Simulation summary

compound	space group	system	method	remark	result	measured
ZnNi2In	P63/mmc	-	r2SCAN+rVV10	-	computed bandgap 0.00 eV	-
AgC$_{2}$Na	P4/mmm	-	DFT-PBEsol	-	m$_{e}$* 0.34 m_0	-
AgF$_{2}$Na	P2$_{1}$/m	uniaxially strained by -1% along [100]	G0W0+BSE	-	binding energy of the first direct exciton 1.301 eV; optical gap (lowest bright exciton) 3.158 eV; 589 nm refractive index with excitonic contributions included 1.673	-
quaternary Heusler MnCoNiSn	F-43m	+0.5% biaxial strain in the (001) plane	AM05	-	magnetic moment per atom 1.18 μ_B/atom	unstrained MnCoNiSn (F-43m): saturation moment per atom 1.2 μB (5 K, magnetisation isotherm to 50 kOe)
Al$_{3}$Mo$_{2}$	C2/m	-	hybrid DFT (HSE06)	-	formation energy -0.21 eV per atom	-
rhodium tribromide	C2/m	-	DFT (LDA)	without LO-TO splitting	top zone-centre optical mode 268 cm-1	-
Cl$_{4}$NaOV	C2	constrained to the NaTaOCl$_{4}$ lattice	HSE06+D3(BJ)	-	computed smallest valence-to-conduction band gap at the same k-point 2.528 eV	-
β-CuCNS	R3m	-	PET-MAD-S 1.6 (machine-learned potential)	-	formation energy 0.08 eV per atom	-
InSr$_{2}$	I4/mmm	-	PET-MAD-S 1.6 (machine-learned potential)	without LO-TO splitting	top zone-centre optical mode 101 cm-1	-
Al$_{3}$As$_{3}$Ga$_{2}$Sb$_{2}$	Imm2	+3% biaxial strain parallel to (001)	MACE-MPA-0+D3(BJ) (machine-learned potential)	-	volume 25.5 A^3/atom	-
AsPRu$_{4}$Si$_{2}$Sr$_{2}$	Amm2	uniaxially strained by -1% along [010]	PBEsol+DMFT	-	largest long-lived d-shell local moment in the paramagnetic state 0.061 μ_B; largest equal-time local magnetic moment of any d shell 1.411 μ_B; quasi-particle mass in units of the bare band mass 1.098	-
Zn2Y2Cu2As3P	Cm	-2% biaxial strain in the (001) plane	hybrid DFT (HSE06)	-	computed smallest valence-to-conduction band gap at the same k-point 0.230 eV; energy difference ΔE with respect to the unstrained lattice 6.965 meV atom⁻¹; half-trace of the in-plane stress tensor (compression negative) -3.031 GPa	-